| crystal | symmetry | system | method | result | experimental value |
|---|---|---|---|---|---|
| 27H-SiC | P3m1 | - | HSE06 | high-frequency dielectric constant 6.46; refraction index 2.54; refractive index anisotropy (Δn) 0.039; reflectivity below the band gap 0.189; electronic contribution to the polarizability 3.18 Å³ per formula unit | SiC (6-layer polytype, P63mc): size of the birefringence = 0.043 (at 589 nm, Thibault's sodium-light value); SiC (phase not stated): electronic permittivity = 6.7 (table mostly at 300 K); SiC (β (cubic)): refractive index = 2.63 (at 671 nm, approximate) |
| CuInZrSeS2 | Cmcm | electrons | HSE06 + spin-orbit coupling | thermoelectric power at 900 K and a carrier density of 1e+18 cm⁻³ -612 uV/K; thermoelectric power at 900 K and a carrier density of 1e+19 cm⁻³ -541 uV/K; thermoelectric power at 900 K and a carrier density of 1e+20 cm⁻³ -344 uV/K; thermoelectric power at 900 K and a carrier density of 1e+21 cm⁻³ -149 uV/K | - |